DFT results

Compound; Space group; Case; Theory; Remark; Calculated band gap [eV]; measured
arsenopyrite-type RuSbTe; P21/c; (001) facet, 9.1 Å film; HSE06; -; 0.00; bulk RuSbTe (P21/c): band gap 0.5 eV (thermal gap, from data above 500 K, resistivity vs temperature)
AlOCl; Pmmn; nanosheet, 2 layers; HSE06@PBE; -; 7.47; -
CuZnSe2; R3m; (11-20) facet, 3.9 Å film; r2SCAN; -; 0.00; -
LaCuAl3; I4mm; (100) facet, 8.6 Å film; PBE+D3(BJ); -; 0.00; -
YP2; Pnma; -; r2SCAN; -; 0.00; -
CoBr2Cl; Cmcm; -; GW (G0W0@PBE); -; 1.30; -
PtLiAgH2; C2/c; -; SCAN; -; 0.00; -
rock-salt NdN; -; -; LDA; -; 0.00; -
ordered Hf0.75Zr0.25Se0.5S0.5Te; Cm; -; rSCAN; -; 0.00; -
Hf3SSe5; R3; sheet, 2 layers; r²SCAN+D3(BJ); -; 1.00; -
TaSe2; -; sheet; rSCAN; -; 0.00; -
ordered SnS1.25Se0.75; Pm; nanosheet, 2 layers; HSE06@PBE; -; 1.61; bulk SnS1.25Se0.75 (alloy, P-3m1): optical gap 1.71 eV (300 K, piezoreflectance)
NbWTe4; Cm; nanosheet, 2 layers; rev-vdW-DF2; -; 0.00; -
CuAl2-type FeGe2; -; (101) facet, 3.7 Å film; PBEsol; not the ground state; 0.00; bulk FeGe2 (I4/mcm): band gap 0 eV (metallic, no gap)
InGa3Al2As2Sb4; C2; -; PBEsol; -; 0.00; -
Ti3NbAl2C2; P3m1; (11-20) facet, 4.6 Å film; PBE; -; 0.00; -